Simulation summary

Calculations on CH4N2Se (space group P21212) (at 1 GPa) with HSE06+D3 yield a calculated smallest direct gap of 4.118 eV.
With N12-SX, we obtain for a sheet of HfZrTi2Se8 a calculated smallest direct gap of 0.611 eV.
Calculations on K2AuAgTe2 (space group No. 12) with PBE0-1/3 yield a calculated smallest direct gap of 3.221 eV and a median ħω of optical transitions of 5.994 eV.
Calculations on MgTiS3 (space group No. 15) with HSE06 hybrid DFT yield a calculated smallest direct gap of 2.378 eV.
With DFT (PBEsol), we obtain for CsS3F (space group No. 160) a calculated smallest direct gap of 1.708 eV.
With MVS, we obtain for GaBN2 (space group No. 156) (-2% biaxial strain in the (0001) plane) a calculated smallest direct gap of 3.638 eV.
Calculations on Pb3Cl4Br2 (space group No. 164) with CAM-B3LYP yield a calculated smallest direct gap of 6.803 eV.
Calculations on La4Y2C3Se3 (space group No. 12) with HSE06 hybrid DFT yield a calculated smallest direct gap of 0.428 eV.
With evGW0@r2SCAN, we obtain for Be4Zn2Se5Te (space group No. 156) (+1% biaxial strain in the (0001) plane) a calculated smallest direct gap of 3.449 eV.
With PBEsol0, we obtain for Ba2TiSnO6 (space group No. 123) (+3.6% shear strain between [001] and [110]) a calculated smallest direct gap of 5.189 eV.
With GW (G0W0@r2SCAN), we obtain for Na4CdAs2 (space group R-3m) a calculated smallest direct gap of 1.588 eV.
With DFT (PBEsol), we obtain for MgCdZn2O4 (space group No. 160) (+1% uniaxial strain along [0001]) a calculated smallest direct gap of 0.398 eV.
With DFT (PBEsol), we obtain for LaHfPO6 (space group No. 149) a calculated smallest direct gap of 3.306 eV.
With rSCAN, we obtain for CaSnSb2O8 (space group Cmmm) a calculated smallest direct gap of 1.388 eV.
With mBJ, we obtain for Zn2BiSbO6 (space group No. 148) a calculated smallest direct gap of 3.478 eV.
With r2SCAN meta-GGA, we obtain for Au2MoO4 (space group No. 227) a calculated smallest direct gap of 0.740 eV.
Calculations on PbSnZn2Te4 (space group No. 156) with r2SCAN+D3(BJ) yield a calculated smallest direct gap of 1.090 eV.
With HSE06 hybrid DFT, we obtain for YTaN2O (space group No. 99) (at 10 GPa) a calculated smallest direct gap of 2.196 eV and a hole conductivity effective mass (directional harmonic mean) of 0.438 m_e. As measured, YTaN2O (alloy, Pnma) at ambient pressure has a band gap of 2.1 eV (diffuse reflectance).
Calculations on γ-nitrogen (N) with GW (G0W0@HSE06) yield a calculated smallest direct gap of 13.96 eV. Experiment gives N2 (Pa-3) an optical gap of 8.5 eV (film, 6 K, VUV absorption).
Calculations on RbCuC2 (space group No. 131) with HSE06 hybrid DFT yield a calculated smallest direct gap of 3.280 eV, a modulus of rigidity (Hill average) of 13.03 GPa, an E_VRH of 33.83 GPa, a single-crystal elastic constant C11 of 152.6 GPa, a single-crystal elastic constant C12 of 3.46 GPa and a single-crystal elastic constant C13 of 6.67 GPa.
With HSE06+D3, we obtain for C30H18 (space group No. 14) (at 2 GPa) a calculated smallest direct gap of 3.136 eV and a hole conductivity effective mass (directional harmonic mean) of 1.033 m_e.
With r2SCAN meta-GGA, we obtain for SrS (space group No. 221) (at 3 GPa) a calculated smallest direct gap of 2.386 eV. Measurements on SrS (NaCl type, Fm-3m) at ambient pressure find a smallest direct gap of 4.83 eV (single crystal, 2 K, direct gap at X point).
Calculations on BaSrZnP2 (space group Cmc21) with PBE0 yield a calculated smallest direct gap of 2.072 eV.
Calculations on CO2 (space group No. 136) (at 1 GPa) with DD-r2SCANH yield a calculated smallest direct gap of 12.31 eV.
Calculations on Ba2BiTaO6 (space group No. 148) (+2.4% shear strain between [1-100] and [0001]) with HSE12 yield a calculated smallest direct gap of 3.952 eV. Experiment gives Ba2BiTaO6 (R-3) a band gap of 3.2 eV (film, 40 nm, optical absorption).
With HSE06 hybrid DFT, we obtain for Ag3GeF7 (space group No. 160) (on the lattice of Ag3TiF7) a calculated smallest direct gap of 2.777 eV and a median ħω of optical transitions of 11.82 eV.
Calculations on C4H4S2 (space group No. 4) with r2SCAN0 yield a calculated smallest direct gap of 3.788 eV.
Calculations on Pb3SnS2Se2 (space group No. 25) with HSEsol yield a calculated smallest direct gap of 0.291 eV.
Calculations on C7H6ClNO4S (space group P-1) (-1% uniaxial strain along [001]) with r2SCAN+D3(BJ) yield a calculated smallest direct gap of 2.984 eV.
Calculations on Li2TeBr6 (space group R-3) with vdW-DF-cx yield a calculated smallest direct gap of 2.483 eV.
With HSE06 hybrid DFT, we obtain for Pb4Mg2Se5Te (space group No. 164) (+2.4% biaxial strain in the (11-20) plane) a calculated smallest direct gap of 1.024 eV, a hole conductivity effective mass (directional harmonic mean) of 0.187 m_e, a ΔE vs. the undeformed cell of 8.542 meV/atom and a mean in-plane stress (negative in compression) of 1.964 GPa.
With HSE06+D3, we obtain for C4H5I3O3 (space group No. 2) (at 6 GPa) a calculated smallest direct gap of 2.528 eV.